DFT results

At the DFT (r2SCAN) level, Ba2Bi2O7 [C2/m] shows a computed smallest direct gap of 1.703 eV.

At the DFT (r2SCAN) level, strontium copper tin germanide (SrCuSn2Ge) [I4mm, #107] shows a bulk modulus of 61 GPa.

At the DFT (r2SCAN) level, intermetallic PtCuAl [Imma, #74] (under 10 GPa) shows a lattice constant a of 4.647 Å, a lattice constant b of 5.082 Å, a lattice constant c of 6.477 Å, a density of 12.40 g/cm³, a mean distance to the nearest neighbour of 2.457 Å and a shortest distance from Pt to its first shell of neighbours of 2.684 Å.

According to SevenNet-l3i5 (machine-learned potential), nickel vanadium oxide (NiVO4) [P2/c, #13] has a shear modulus (Hill average) of 40.19 GPa, a Young's modulus (Hill average) of 108.0 GPa, a Poisson's ratio (Hill average) of 0.344, a longitudinal speed of sound in a polycrystal of 5.983 km/s, a transverse speed of sound in a polycrystal of 2.918 km/s and an elastic Debye temperature of 450.3 K.

At the r2SCAN+D3(BJ) level, TlGaSSe [P3m1] shows an energy of formation of -0.44 eV per atom.

At the DFT (LDA) level, sulfur [P3_221, #154] (+4.5% biaxial strain parallel to (11-20)) shows a hole mass (harmonic mean over directions) of 1.564 m_e.

According to DFT-PBEsol, Fe2PtNiN [P4/mmm] (at 10 GPa) has a net moment of 1.18 μB per atom.

At the r2SCAN+D3(BJ) level, C8H6Te2 [P2_1/c, #14] (remark: doubtful) shows a hole mass (harmonic mean over directions) of 1.447 m_e.

At the SCAN+rVV10 level, CoAg4Cu3 [P3m1] shows a density of states within about 0.2 eV of the Fermi level of 0.366 states/eV per atom, a spin polarisation near the Fermi level of -21.29 % and a largest spin moment on one atom of 1.858 μB.

At the DFT-PBEsol level, cobalt aluminum germanide (Co5Al4Ge) [P4/mmm, #123] shows a volume of 11.4 Å³ per atom.

According to SevenNet-l3i5 (machine-learned potential), niobium arsenide [I4_1md, #109] (constrained to the NbP lattice) has a shear modulus (Hill average) of 81.60 GPa, a Young's modulus (Hill average) of 223.4 GPa, an elastic constant C11 of 389.8 GPa, an elastic constant C12 of 278.8 GPa, an elastic constant C13 of 242.7 GPa and an elastic constant C33 of 301.9 GPa.

According to DFT-PBEsol, Cs2NaNbOF5 [I4mm] has a density of states within about 0.2 eV of the Fermi level of 0.538 states/eV per atom.

According to DFT (r2SCAN), TiCrIr6 [P-6m2] has a density of states within about 0.2 eV of the Fermi level of 0.495 states/eV per atom, a shear modulus (Hill average) of 192.2 GPa, a Young's modulus (Hill average) of 484.6 GPa, an elastic constant C11 of 616.5 GPa, an elastic constant C12 of 193.4 GPa and an elastic constant C13 of 191.0 GPa.

According to HSEsol, purple plague (AuAl2) [Fm-3m, #225] (-1% biaxial strain parallel to (111)) has a density of states within about 0.2 eV of the Fermi level of 0.260 states/eV per atom and a mean Fermi velocity of 12.56 10⁵ m/s.

According to SevenNet-0 (machine-learned potential), Pb2AlBiO6 [I4/m] has a lowest optical phonon at the zone centre (negative if imaginary) of -81.29 cm⁻¹.

At the DFT-PBEsol level, PTO [P2_1/m, #11] shows a bulk modulus of 49 GPa. Measurements on PbTiO3 (tetragonal perovskite, P4mm) find a bulk modulus of 88 GPa (single crystal, Brillouin light scattering).

At the TASK level, strontium molybdenum sulfide (SrMoS4) [I4_1/amd, #141] shows a mean electron mass of 0.73 electron masses.

At the CHGNet 0.3.0 (machine-learned potential) level, cerium niobate [C2/c, #15] shows a volume of 13.7 Å³ per atom. As measured, it has a volume of 13.54 Å³/atom (100 K, diffraction).

At the DFT-PBEsol level, calcium niobium oxide (Ca2NbO4) [I4/mmm, #139] (remark: without LO-TO splitting) shows a top optical phonon of 684 cm⁻¹.

According to DFT (r2SCAN), beryllium zinc sulfide (BeZn4S5) [R3m, #160] has a mean electron mass of 0.22 electron masses.

According to MS-PBEl, copper manganese indium sulfide (CuMn2InS4) [I-42m, #121] (remark: doubtful: it includes the strain energy of another functional's geometry) has an energy of formation of -0.63 eV per atom.

According to r2SCAN+D3(BJ), Zr3Se4Te2 [C2/m] has a density of 5.641 g/cm³, a mean distance to the nearest neighbour of 2.733 Å, a lattice constant a of 14.64 Å, a lattice constant b of 3.856 Å, a lattice constant c of 9.168 Å and a β of the conventional cell of 106.1 °.

According to DFT-PBEsol, cadmium gallium silicide (Cd8GaSi) [P1, #1] has an energy of formation of 0.13 eV per atom.

According to DFT (r2SCAN), intermetallic Ni2AgAl5 [Imm2, #44] has a lattice constant a of 3.689 Å, a lattice constant b of 3.856 Å, a lattice constant c of 15.68 Å, a density of 5.364 g/cm³ and a mean distance to the nearest neighbour of 2.578 Å.